Mn3O4 (manganomanganic oxide) (I4_1/amd) by revPBE+D3, under hydrostatic pressure (remark: D3 may have made this false) → bulk modulus 120 GPa [measured: bulk modulus 137.4 GPa]
daubréelite (iron thiochromite) by B3LYP → lattice constant a 10.170 Å [measured: a = 9.966 Å (daubreeite, spinel type, 298 K, X-ray diffraction)]
GaSb (gallium(III) antimonide) by SCAN (remark: without LO-TO splitting) → top optical phonon 223 cm⁻¹ [measured: highest zone-centre phonon 225.6 cm⁻¹ (zinc blende, Raman scattering)]
Cr3C2 (trichromium dicarbide) (Pnma) by rVV10 → volume 8.9 Å³ per atom [measured: volume 9.02 Å³/atom (diffraction)]
orthorhombic zinc monoantimonide by DFT (PBE) → elastic constant C33 84.8 GPa, elastic constant C44 19.1 GPa, elastic constant C66 30.1 GPa
TlAsSe2 (P2_1/c), on the r2SCAN+rVV10 structure by LAK (remark: it relaxed far from the starting structure) → theoretical least direct gap 1.32 eV
Ba2ZnWO6 (Fm-3m) by rVV10 → volume 13.9 Å³ per atom [measured: volume 13.37 Å³/atom (diffraction)]
cubanite (CuFe2S3) by r2SCAN+D4 → elastic constant C33 112 GPa, elastic constant C44 25.7 GPa, elastic constant C66 18.9 GPa
L12 ZrRh3 by revTPSS → bulk modulus 239 GPa
chalcostibite copper antimony disulphide, on the r2SCAN+rVV10 structure by LAK → theoretical least direct gap 1.24 eV [measured: smallest direct gap 1.6 eV (300 K, optical absorption)]
alpha-caesium chloride by revPBE+D3 → theoretical least direct gap 5.29 eV [measured: band gap 8.3 eV]
TaCl3 (C2/m) by vdW-DF-cx → spin moment of Ta 0.00 μB
K3SbS4 (potassium tetrathioantimonate) (Cmc2_1) by r2SCAN-L → volume 28.9 Å³ per atom [measured: volume 29.12 Å³/atom (diffraction)]
CoPS3 (cobalt thiophosphate) (C2/m) by HSE06+D3 (remark: D3 may have made this false) → theoretical band gap 2.76 eV
NaGe3P3 (Pmc2_1) by r2SCANh → volume 22.7 Å³ per atom [measured: volume 22.51 Å³/atom (93 K, diffraction)]
inverse spinel CuFe2O4 (Imma) by revPBE → net moment 0.14 μB per atom [measured: CuFe2O4 (spinel, Fd-3m): saturation moment per atom 0.186 μB (from saturation magnetisation)]